PET-MAD-S 1.6 (machine-learned potential) run on VTi [Pm-3m, cubic] finished: formation energy from the elements = 0.1 eV atom⁻¹
DFT-r2SCAN run on Cd4S3Se [C2/m] finished: ρ = 6.157 g/cm³, ⟨dNN⟩ = 2.723 Å, unit cell dimension a = 12.95 Å, cell parameter along the b axis = 3.905 Å, lattice parameter c = 6.768 Å, cell angle beta (conventional cell) = 100.1 °
SCAN run on ReTiTe4 [P-6m2, hexagonal] finished: DOS near EF (about ±0.2 eV) = 0.549 states/eV per atom
Stillinger-Weber (force field) run on WTe2, freestanding sheet, +3% biaxial strain in its plane finished: E_strain = 20.23 meV per atom, average in-plane stress σ2D (+ tensile, − compressive) = 2.761 N/m
DFT-PBE run on ordered In0.5Ga1.5O3 [Cm, monoclinic], +1% biaxial strain in the (001) plane finished: calculated VBM–CBM gap = 1.5 eV [expt.: In0.5Ga1.5O3 (alloy): band gap = 4.55 eV (film)]
PET-OMAD-S (machine-learned potential) run on YGa3In2N6 [P3m1, trigonal] (remark: without LO-TO splitting) finished: highest Γ-point phonon frequency = 703 cm^-1
MS2 run on MnSe [P63/mmc, hexagonal] (remark: not the ground state) finished: density of states at the Fermi energy = 0.561 states/eV per atom, average band velocity magnitude at EF = 3.415 10⁵ m/s, spin polarisation of the electronic states near the Fermi level = 24.44 %, highest spin moment of any atom = 4.293 μ_B
DFT-PBEsol run on AlScO3 [C2/m, monoclinic], +4.5% biaxial strain in the (001) plane finished: directional harmonic mean hole mass ⟨1/mh*⟩⁻¹ = 2.250 m0, E_strain = 43.84 meV per atom, average in-plane stress (σxx + σyy)/2 (tensile > 0) = 13.34 GPa
DFT-r2SCAN run on AlB2 [P6/mmm] (remark: without LO-TO splitting) finished: highest Γ-point phonon frequency = 1005 cm^-1 [expt.: highest zone-centre phonon = 980 cm⁻¹ (hexagonal AlB2-type, Raman scattering)]
DFT-PBEsol run on Rh2FeMn [P4/mmm, tetragonal] finished: DOS near EF (about ±0.4 eV) = 0.910 states/eV per atom, highest spin moment of any atom = 3.289 μ_B
SevenNet-l3i5 (machine-learned potential) run on Ga2Zn3O6 [R3m, rhombohedral] finished: formation energy from the elements = -1.6 eV atom⁻¹
DFT-PBEsol run on ordered PdNiGe0.5Si1.5 [Pm, monoclinic], +1% biaxial strain in the (001) plane, other dimensions held finished: calculated VBM–CBM gap = 0.0 eV
HSE06@PBE run on BaK2GeO4 [I-4, tetragonal] finished: calculated min. direct gap = 4.624 eV
PBE0 run on ordered SnZr0.5Ti0.5O3 [R3m, rhombohedral] finished: calculated min. direct gap = 4.049 eV
PET-OMat-S (machine-learned potential) run on CuAl2-type FeZr2, +0.5% uniaxial strain along [100] finished: mean atomic volume = 19 A^3/atom [expt.: unstrained FeZr2 (I4/mcm): volume = 19.01 Å³/atom (diffraction)]
PBE0@PBE run on ordered AlP0.5As0.25Sb0.25 [Cm, monoclinic], -3% uniaxial strain along [010] finished: calculated VBM–CBM gap = 1.7 eV
DFT-r2SCAN run on NbTaCN [Pmm2, orthorhombic] finished: unit cell dimension a = 2.865 Å, cell parameter along the b axis = 3.007 Å, lattice parameter c = 5.183 Å, ρ = 11.15 g/cm³, ⟨dNN⟩ = 2.242 Å, shortest Nb–neighbor distance in the first coordination shell = 2.239 Å
DFT-PBEsol run on ordered Hg0.8Zn0.2Se [R3m, rhombohedral], -2% uniaxial strain along [0001] finished: E_strain = 2.245 meV per atom, uniaxial stress (+ tensile, − compressive) = -1.268 GPa
DFT-PBE run on ordered W0.5Mo0.5Se1.5Te0.5 [P3m1, trigonal], +2% biaxial strain in the (0001) plane (remark: doubtful: the gap is so narrow that the bands may be crossed or inverted) finished: calculated VBM–CBM gap = 0.0 eV
r2SCAN+rVV10 run on ZrSnS4 [P2/m] finished: calculated VBM–CBM gap = 0.3 eV
PET-MAD-S 1.6 (machine-learned potential) run on ordered NbAs0.5P0.5 [Pc, monoclinic] finished: relative energy vs. Cc ordering = 12.35 meV per atom
LDA (VWN) run on cubic ZrO2 finished: directional harmonic mean hole mass ⟨1/mh*⟩⁻¹ = 0.716 m0
DFT-PBE run on Ta2S5 [Cmmm] finished: ρ = 5.010 g/cm³, ⟨dNN⟩ = 2.393 Å, unit cell dimension a = 4.907 Å, cell parameter along the b axis = 14.81 Å, lattice parameter c = 4.763 Å, mean radius of the first coordination shell around the sulfur site = 2.429 Å
DFT-PBE run on CsGaBrF2 [Imm2] finished: lowest Γ-point phonon frequency excluding acoustic modes (imaginary reported as negative) = -35.08 cm^-1, ε∞ (isotropic average) = 2.600
DFT-PBEsol run on ordered Mg0.5Zn0.5O [P3m1, trigonal], -3% uniaxial strain along [0001] finished: calculated min. direct gap = 1.734 eV [expt.: Mg0.5Zn0.5O (alloy, P63mc): band gap = 4.5 eV (film)]
DFT-PBE run on InGaAl2O6 [R3] finished: mean atomic volume = 10 A^3/atom
DFT-r2SCAN run on MoAg [P-6m2] finished: DOS near EF (about ±0.2 eV) = 0.709 states/eV per atom, average band velocity magnitude at EF = 6.236 10⁵ m/s
PBE0 run on Ge5Si3 [P3m1], +1.2% uniaxial strain along [1-100] finished: calculated VBM–CBM gap = 1.4 eV
DFT-PBEsol run on Rh4SbAs [R-3m] finished: DOS near EF (about ±0.2 eV) = 0.390 states/eV per atom
DFT (LDA) run on ordered InTe0.5Se0.5 [Cm, monoclinic] (remark: doubtful: it includes the strain energy of another functional's geometry) finished: formation energy from the elements = -0.4 eV atom⁻¹
HSE06@PBE run on WLi2O4 [Fd-3m, cubic], +2.4% biaxial strain in the (001) plane, other dimensions held finished: calculated VBM–CBM gap = 6.5 eV [expt.: unstrained WLi2O4 (R-3): optical gap = 4.1 eV (direct-transition Tauc fit, Kubelka-Munk Tauc plot)]
PET-MAD-S 1.6+D3(BJ) (machine-learned potential) run on AlGaInN3 [P3m1, trigonal] finished: bulk modulus = 180 GPa